Calculated properties

CsBaBiO4 (I4mm)
functional: r2SCANh
formation enthalpy: -1.8 eV/atom

tolovkite (IrSbS) (P2_13, cubic)
functional: DFT (r2SCAN)
formation enthalpy: -0.6 eV/atom

Bi2SeS2 (R3m, rhombohedral)
functional: r2SCAN+D4
formation enthalpy: -0.4 eV/atom

orthoferrite SmFeO3 (Pnma, orthorhombic)
functional: DFT (r2SCAN)
formation enthalpy: -2.8 eV/atom
experimental value: formation enthalpy = -1355 kJ/mol (298.15 K, solid-state electrochemical cells and DSC)

LiCrVO4F (P-1, triclinic)
functional: PBE+U
formation enthalpy: -2.6 eV/atom

Mg8O7F2 (P-1, triclinic)
functional: r2SCAN+rVV10
formation enthalpy: -3.1 eV/atom

Cs2Cd3Nb2S9 (P1, triclinic)
functional: DFT (r2SCAN)
formation enthalpy: -1.1 eV/atom

FeSbO2F2 (C2/c, monoclinic)
functional: r2SCAN+U
formation enthalpy: -2.1 eV/atom

SrCaMnSb2 (Cc, monoclinic)
functional: hybrid DFT (HSE06)
formation enthalpy: -0.9 eV/atom

NaYBe2F8 (I-4m2, tetragonal)
functional: hybrid DFT (HSE06)
formation enthalpy: -3.7 eV/atom

Ni3HgSnS2 (R-3m, rhombohedral)
functional: DFT (r2SCAN)
formation enthalpy: -0.4 eV/atom

RbBiTi2O6 (Imm2, orthorhombic)
functional: r2SCAN+rVV10
formation enthalpy: -2.7 eV/atom